Computed values

BaGaAlS4 (space group P4/nbm, tetragonal) by r²SCAN -> average volume per atom 25.9 A^3/atom
YMn2PN (space group Cmcm, orthorhombic) by PET-OMat-S (machine-learned potential) -> average volume per atom 12.8 A^3/atom
Sr2GeS4 (space group Fddd, orthorhombic) by r²SCAN -> average volume per atom 28.0 A^3/atom
FeCo5Ni12 (space group Cmmm, orthorhombic) by r²SCAN -> average volume per atom 10.6 A^3/atom
PdNi4Cu4 (space group I4/mmm) by r²SCAN -> average volume per atom 11.4 A^3/atom
Ti10Zn8AlGa (space group I4/mmm, tetragonal) by PBEsol -> average volume per atom 14.9 A^3/atom
MgAl2SnO6 (space group R3) by LDA -> average volume per atom 9.6 A^3/atom
TaRhCu2Ni2 (space group Imm2, orthorhombic) by optB88-vdW -> average volume per atom 12.6 A^3/atom
CsPbBr3 (space group P4/mbm) by HSE06 -> average volume per atom 41.3 A^3/atom [expt.: CsPbBr3 (Pnma): volume = 39.83 Å³/atom (diffraction)]
Cd4Hg2MgZnTe8 (space group P1) by r²SCAN -> average volume per atom 34.2 A^3/atom
monoclinic FeAsO4 by r²SCAN (remark: not the ground state) -> average volume per atom 12.5 A^3/atom [expt.: volume = 12.36 Å³/atom (diffraction)]
Ba3Cu2O6 (space group I4/mmm, tetragonal) by PBEsol -> average volume per atom 14.8 A^3/atom
CuSn4 (space group P4/nbm, tetragonal) by PET-OMat-S (machine-learned potential) -> average volume per atom 24.5 A^3/atom
Mg3Y2Cu2 (space group Cmmm) by r²SCAN -> average volume per atom 22.3 A^3/atom
Ca2Mg3La (space group P4/mmm) by PBEsol -> average volume per atom 30.2 A^3/atom
BaMgPt2Ga2 (space group C2/m) by PBEsol -> average volume per atom 21.1 A^3/atom
BaCF (space group C2/m) by r2SCAN+rVV10 (remark: doubtful: the cell isn't fully relaxed) -> average volume per atom 21.1 A^3/atom
Hf4O3N2 (space group C2/m, monoclinic) by MACE-MPA-0 (machine-learned potential) -> average volume per atom 12.6 A^3/atom
ZrTa2WC4 (space group R3m, rhombohedral) by PBEsol -> average volume per atom 11.1 A^3/atom
Ti3CoPd2 (space group P4/mmm) by MACE-MPA-0 (machine-learned potential) -> average volume per atom 14.8 A^3/atom
Ba3Mg5ZnSb6 (space group P31m) by PET-OMat-S (machine-learned potential) -> average volume per atom 32.6 A^3/atom
Ca4Zn2Al (space group R-3m) by PET-MAD-S 1.6 (machine-learned potential) -> average volume per atom 28.2 A^3/atom
Ba6Al3InO12 (space group Amm2, orthorhombic) by r²SCAN -> average volume per atom 15.4 A^3/atom
Hf4AgAu3Cu16 (space group P-43m, cubic) by PBEsol -> average volume per atom 13.4 A^3/atom
CsRbMnI6 (space group F-43m, cubic) by PET-OMat-S (machine-learned potential) -> average volume per atom 43.1 A^3/atom
HfZr3O8 (space group I-42m, tetragonal) by r²SCAN -> average volume per atom 11.2 A^3/atom
HfFeIr2Ni2Ga2 (space group P-4m2, tetragonal) by MACE-MPA-0 (machine-learned potential) -> average volume per atom 14.2 A^3/atom
WTaAs3 (space group C2/m, monoclinic) by PBEsol -> average volume per atom 17.7 A^3/atom
K4Pd2TeSe3 (space group Cm) by HSE06 -> average volume per atom 29.7 A^3/atom
RhPd3Au5 (space group Imm2, orthorhombic) by PBEsol -> average volume per atom 15.7 A^3/atom
Sn3GeSSe7 (space group Cm) by HSE06+D3 -> average volume per atom 25.4 A^3/atom
HfPtGe (space group P-62m) by PET-OMat-S (machine-learned potential) -> average volume per atom 17.2 A^3/atom